First-principles data

2-MnP<sub>4</sub>, on the r2SCAN structure by PBE0 -> computed bandgap 2.2 eV; vs experiment: MnP4 (monoclinic 8-layer (8L), C2/c): band gap 0.28 eV (single crystal, thermal gap, twice the resistivity activation energy, resistivity vs temperature)
C15 TaV<sub>2</sub> by r²SCAN -> G (polycrystalline average) 31.7 GPa, polycrystalline elastic modulus E 90.5 GPa, c<sub>11</sub> 266 GPa, c<sub>12</sub> 177 GPa, c<sub>13</sub> 177 GPa, c<sub>33</sub> 266 GPa; vs experiment: shear modulus 47.8 GPa (10 K, resonant ultrasound spectroscopy); TaV2 (alloy, Im-3m): Young's modulus 143.8 GPa (295 K, resonant ultrasound spectroscopy)
CInZr<sub>2</sub> MAX phase by vdW-DF2 -> mean atomic volume 20 Å³ per atom
CeP<sub>12</sub>Ru<sub>4</sub> [Im-3] by PBEsol -> total magnetic moment per atom 0.0 Bohr magnetons per atom